With PET-OMat-S (machine-learned potential), we obtain for Mg3SSe2 (space group I-4m2) a single-crystal elastic constant C44 of 23.35 GPa, a Poisson's ratio (Voigt–Reuss–Hill average) of 0.345, a polycrystalline longitudinal sound velocity of 4.963 km s⁻¹, a polycrystalline transverse sound velocity of 2.414 km s⁻¹ and a θ$_{D}$^el of 273.9 K.

With rigid-ion Morse (force field), we obtain for Mg2SnGeO6 (space group R3) a single-crystal elastic constant C44 of 57.76 GPa, a Poisson's ratio (Voigt–Reuss–Hill average) of 0.294, a polycrystalline longitudinal sound velocity of 7.188 km s⁻¹, a polycrystalline transverse sound velocity of 3.885 km s⁻¹ and a θ$_{D}$^el of 586.5 K.

With PET-OMat-S (machine-learned potential), we obtain for Co$_{2}$Rh (space group P$\bar{3}$m1, No. 164) a single-crystal elastic constant C44 of 88.51 GPa, a Poisson's ratio (Voigt–Reuss–Hill average) of 0.265, a polycrystalline longitudinal sound velocity of 5.732 km s⁻¹, a polycrystalline transverse sound velocity of 3.239 km s⁻¹ and a θ$_{D}$^el of 465.9 K.

Calculations on InBP$_{2}$ (space group P3m1, No. 156) with MACE-MPA-0 (machine-learned potential) yield a single-crystal elastic constant C44 of 21.80 GPa, a Poisson's ratio (Voigt–Reuss–Hill average) of 0.350, a Vickers hardness H$_{V}$ from an empirical formula of 3.540 GPa, a polycrystalline longitudinal sound velocity of 4.886 km s⁻¹, a polycrystalline transverse sound velocity of 2.347 km s⁻¹ and a θ$_{D}$^el of 298.1 K.

With PET-MAD-S 1.6 (machine-learned potential), we obtain for YAlN2 (space group R-3m) a single-crystal elastic constant C44 of 131.7 GPa, a Poisson's ratio (Voigt–Reuss–Hill average) of 0.248, a polycrystalline longitudinal sound velocity of 7.987 km s⁻¹, a polycrystalline transverse sound velocity of 4.624 km s⁻¹ and a θ$_{D}$^el of 678.6 K.

With MACE-MPA-0 (machine-learned potential), we obtain for ordered HgS$_{0.5}$Se$_{0.5}$ (space group P3m1, No. 156) a single-crystal elastic constant C44 of 10.98 GPa.

With PET-OMat-S (machine-learned potential), we obtain for AgNiSn$_{2}$ (space group P$\bar{3}$m1, No. 164) a single-crystal elastic constant C44 of 32.82 GPa, a Poisson's ratio (Voigt–Reuss–Hill average) of 0.331, a polycrystalline longitudinal sound velocity of 3.620 km s⁻¹, a polycrystalline transverse sound velocity of 1.819 km s⁻¹ and a θ$_{D}$^el of 222.1 K.

Calculations on SrFeSO$_{2}$ (space group P4/mmm, No. 123) with PET-OMat-S (machine-learned potential) yield a single-crystal elastic constant C44 of 17.86 GPa, a Poisson's ratio (Voigt–Reuss–Hill average) of 0.308, a polycrystalline longitudinal sound velocity of 5.490 km s⁻¹, a polycrystalline transverse sound velocity of 2.892 km s⁻¹ and a θ$_{D}$^el of 386.2 K.

With PET-OMat-S (machine-learned potential), we obtain for VBiAl$_{2}$O$_{6}$ (space group R3, No. 146) a single-crystal elastic constant C44 of 67.12 GPa, a Poisson's ratio (Voigt–Reuss–Hill average) of 0.293, a polycrystalline longitudinal sound velocity of 6.479 km s⁻¹, a polycrystalline transverse sound velocity of 3.503 km s⁻¹ and a θ$_{D}$^el of 529.5 K.

With PET-MAD-S 1.6 (machine-learned potential), we obtain for ordered In$_{0.5}$Ga$_{0.5}$Te (space group P4/mmm, No. 123) a single-crystal elastic constant C44 of 17.80 GPa.

Calculations on wurtzite cadmium telluride with Stillinger-Weber (force field) yield a single-crystal elastic constant C44 of 18.20 GPa, a Poisson's ratio (Voigt–Reuss–Hill average) of 0.298, a polycrystalline longitudinal sound velocity of 3.436 km s⁻¹, a polycrystalline transverse sound velocity of 1.844 km s⁻¹ and a θ$_{D}$^el of 189.3 K. Experimentally, CdTe (F-43m) has a longitudinal speed of sound of 3.08 km/s and a Debye temperature of 160.8 K (from elastic constants, limit T to 0 K). Experimentally, CdTe (zincblende, F-43m) has a Poisson's ratio of 0.41 and a transverse speed of sound of 1.7 km/s (300 K).

Calculations on potassium metaphosphate (space group R3m, No. 160) (under 2 GPa pressure) with MACE-MPA-0 (machine-learned potential) yield a single-crystal elastic constant C44 of 6.33 GPa, a Poisson's ratio (Voigt–Reuss–Hill average) of 0.324, a polycrystalline longitudinal sound velocity of 3.564 km s⁻¹, a polycrystalline transverse sound velocity of 1.818 km s⁻¹ and a θ$_{D}$^el of 233.8 K.

Calculations on Fe5Co4Pt (space group P4/mmm) with SevenNet-0 (machine-learned potential) (remark: doubtful: it relaxed to a cell whose proportions differ from the given one's by over 8%) yield a single-crystal elastic constant C44 of 79.88 GPa, a Poisson's ratio (Voigt–Reuss–Hill average) of 0.293, a polycrystalline longitudinal sound velocity of 3.995 km s⁻¹, a polycrystalline transverse sound velocity of 2.162 km s⁻¹ and a θ$_{D}$^el of 315.7 K.

With SevenNet-0 (machine-learned potential), we obtain for Hf$_{6}$C$_{5}$N (space group P$\bar{3}$m1, No. 164) a single-crystal elastic constant C44 of 160.4 GPa, a Poisson's ratio (Voigt–Reuss–Hill average) of 0.266, a polycrystalline longitudinal sound velocity of 5.876 km s⁻¹, a polycrystalline transverse sound velocity of 3.317 km s⁻¹ and a θ$_{D}$^el of 474.4 K.

Calculations on In$_{2}$NP (space group P3m1, No. 156) with PBE yield a single-crystal elastic constant C44 of 27.48 GPa, a Poisson's ratio (Voigt–Reuss–Hill average) of 0.319, a Vickers hardness H$_{V}$ from an empirical formula of 4.754 GPa, a polycrystalline longitudinal sound velocity of 4.669 km s⁻¹, a polycrystalline transverse sound velocity of 2.407 km s⁻¹ and a θ$_{D}$^el of 290.9 K.

With r²SCAN, we obtain for Ag (space group Fm-3m) a single-crystal elastic constant C44 of 45.84 GPa, a Poisson's ratio (Voigt–Reuss–Hill average) of 0.369, a polycrystalline longitudinal sound velocity of 3.737 km s⁻¹, a polycrystalline transverse sound velocity of 1.702 km s⁻¹ and a θ$_{D}$^el of 220.8 K. Measurements on Ag (Fm-3m) find a C44 of 46.1 GPa (single crystal), a Poisson's ratio of 0.37 (fcc, 298 K), a longitudinal speed of sound of 3.7 km/s (isotropic material), a transverse speed of sound of 1.59 km/s (293 K, isotropic solid) and a Debye temperature of 225 K (compiled low-temperature limit).